First-principles data

| Compound | Symmetry | Case | Method | Remark | Result | observed |
|---|---|---|---|---|---|---|
| Nb2O5 | Pnma, orthorhombic | - | HSE06 | - | photon energy at which the absorption coefficient reaches 10 μm⁻¹ 5.301 eV; optical reflectance for 589 nm light 12.74 %; refractive index at 589 nm 2.110; Im(ñ) at 589 nm 0.000; refractive index at 193 nm 2.689; Im(ñ) at 193 nm 1.127 | Nb2O5 (B, C2/c): refractive index = 2.64 (at 632.8 nm) |
| ZnMgSi2O6 | P3m1, trigonal | - | PBEsol | - | photon energy at which the absorption coefficient reaches 10 μm⁻¹ 3.529 eV; optical reflectance for 589 nm light 12.89 %; refractive index at 589 nm 2.120; Im(ñ) at 589 nm 0.029; refractive index at 193 nm 2.068; Im(ñ) at 193 nm 0.446 | - |
| ilmenite-type MgSiO3 | - | +3% (11-20) biaxial strain | TASK | - | photon energy at which the absorption coefficient reaches 10 μm⁻¹ 9.114 eV; optical reflectance for 589 nm light 5.431 %; refractive index at 589 nm 1.608; Im(ñ) at 589 nm 0.000; refractive index at 193 nm 1.711; Im(ñ) at 193 nm 0.000 | unstrained MgSiO3 (enstatite): refractive index = 1.65 (approximate average index) |
| epsilon-Bi2O3 | Pccn | - | PBEsol | - | photon energy at which the absorption coefficient reaches 10 μm⁻¹ 3.083 eV; optical reflectance for 589 nm light 21.59 %; refractive index at 589 nm 2.736; Im(ñ) at 589 nm 0.000; refractive index at 193 nm 2.031; Im(ñ) at 193 nm 1.788 | Bi2O3 (P21/c): refractive index = 2.45 (at 589 nm) |
| Sn2Al2AgLiSe8 | Imm2, orthorhombic | [001] axis strained uniaxially by +0.5% | GW (G0W0 from PBEsol) | - | photon energy at which the absorption coefficient reaches 10 μm⁻¹ 2.689 eV; optical reflectance for 589 nm light 24.63 %; refractive index at 589 nm 2.925; Im(ñ) at 589 nm 0.346; refractive index at 193 nm 2.087; Im(ñ) at 193 nm 2.311 | - |
| Zn5HgS5Se | P3m1, trigonal | [0001] axis strained uniaxially by -0.8% | r2SCAN | - | photon energy at which the absorption coefficient reaches 10 μm⁻¹ 3.401 eV; optical reflectance for 589 nm light 20.19 %; refractive index at 589 nm 2.626; Im(ñ) at 589 nm 0.111; refractive index at 193 nm 2.418; Im(ñ) at 193 nm 1.844 | - |
| MgCdSe2 | Pmmn, orthorhombic | - | HSE06 | doubtful | photon energy at which the absorption coefficient reaches 10 μm⁻¹ 2.426 eV; Im(ñ) at 589 nm 0.268 | - |
| Cu2CaGeSe4 | I-4, tetragonal | - | r2SCAN | - | photon energy at which the absorption coefficient reaches 10 μm⁻¹ 1.257 eV; optical reflectance for 589 nm light 23.72 %; refractive index at 589 nm 2.411; Im(ñ) at 589 nm 1.004; refractive index at 193 nm 2.075; Im(ñ) at 193 nm 1.652 | - |
| Ba2CdPBi | Cmc2_1, orthorhombic | - | PBEsol | - | photon energy at which the absorption coefficient reaches 10 μm⁻¹ 1.460 eV; optical reflectance for 589 nm light 45.08 %; refractive index at 589 nm 4.301; refractive index at 193 nm 1.015; Im(ñ) at 193 nm 1.787 | - |
| SeOCl2 | P2_1/m, monoclinic | external pressure of 2 GPa | HLE17 | - | photon energy at which the absorption coefficient reaches 10 μm⁻¹ 3.434 eV; optical reflectance for 589 nm light 15.38 %; refractive index at 589 nm 2.290; Im(ñ) at 589 nm 0.000; refractive index at 193 nm 1.332; Im(ñ) at 193 nm 0.359 | - |
| ScAl4N5 | Immm | -3.6% biaxial strain in the (001) plane | HSE06 | - | photon energy at which the absorption coefficient reaches 10 μm⁻¹ 4.991 eV; optical reflectance for 589 nm light 15.97 %; refractive index at 589 nm 2.331; Im(ñ) at 589 nm 0.000; refractive index at 193 nm 2.718; Im(ñ) at 193 nm 0.595 | Al0.8Sc0.2N (wurtzite, P63mc): refractive index = 2.124 (film, at 1550 nm, in the basal plane, prism coupling) |
| Bi2CuAuO2S2 | P-4m2, tetragonal | constrained to the AgCuBi2O2S2 lattice | HSE06+D3(BJ) | - | photon energy at which the absorption coefficient reaches 10 μm⁻¹ 2.163 eV; optical reflectance for 589 nm light 34.67 %; refractive index at 589 nm 3.831; Im(ñ) at 589 nm 0.341; refractive index at 193 nm 2.540; Im(ñ) at 193 nm 2.130 | - |
| SO2 | P42/mbc | - | rev-vdW-DF2 | - | photon energy at which the absorption coefficient reaches 10 μm⁻¹ 4.470 eV; optical reflectance for 589 nm light 11.33 %; refractive index at 589 nm 2.015; Im(ñ) at 589 nm 0.000; refractive index at 193 nm 1.921; Im(ñ) at 193 nm 1.303 | SO2 (Aea2): refractive index = 1.48 (film, at 670 nm, 85 K, two-angle laser interferometry) |
| SnGa2MgN4 | Amm2, orthorhombic | - | r2SCANh | - | photon energy at which the absorption coefficient reaches 10 μm⁻¹ 3.290 eV; refractive index at 193 nm 2.896; Im(ñ) at 193 nm 0.908 | - |
| chalcopyrite AlAgSe2 | - | +1.6% axial strain along [110] at fixed cross-section | r2SCAN | - | photon energy at which the absorption coefficient reaches 10 μm⁻¹ 3.249 eV; optical reflectance for 589 nm light 21.70 %; refractive index at 589 nm 2.739; Im(ñ) at 589 nm 0.111; refractive index at 193 nm 2.472; Im(ñ) at 193 nm 1.667 | unstrained AlAgSe2 (chalcopyrite, I-42d): refractive index = 2.47 |
| Ca2HgO2I2 | C2/m | - | r2SCANh | - | photon energy at which the absorption coefficient reaches 10 μm⁻¹ 4.356 eV; optical reflectance for 589 nm light 13.56 %; refractive index at 589 nm 2.166; Im(ñ) at 589 nm 0.000; refractive index at 193 nm 2.840; Im(ñ) at 193 nm 1.241 | - |